compound & space group & system & method & remark & result & measured \\
\hline
α-Cs3Sb2Cl9 & P321 & - & PBE0 & - & E_f -1.5 eV per atom & - \\
3R-cuprous chromite & - & - & BLYP & - & isotropic shear modulus 55.4 GPa; effective isotropic Young modulus Y 147 GPa; ν_iso 0.328; C11 195 GPa; C12 65.6 GPa; C13 116 GPa & C11 242 GPa (experimental value quoted from Aktas et al.) \\
K2PdSe10 & Pbam & after r2SCAN+rVV10 structural relaxation & G0W0@r2SCAN, plus r2SCAN's shift by spin-orbit coupling & - & calculated smallest valence-to-conduction band separation at the same k-point 1.77 eV & - \\
Sm2Ti2O5S2 & I4/mmm & - & LAK & 4f levels left out & calculated smallest valence-to-conduction band separation at the same k-point 1.44 eV & band gap 2.13 eV \\